Calculated properties

| Crystal | Symmetry | Case | lab value | Method | Remark | Result |
|---|---|---|---|---|---|---|
| ordered W0.5Mo0.5S2 | R3m, #160 | - | - | vdW-DF-C09 | without LO-TO splitting | maximum zone-center phonon frequency (no LO-TO splitting) 467 cm^-1 |
| ω-niobium metal | P6/mmm, #191 | uniaxial [1-100] strain of +3% | unstrained Nb (Im-3m): volume 17.98 Å³/atom (diffraction) | EAM (force field) | - | atomic volume 18.7 Å3/atom |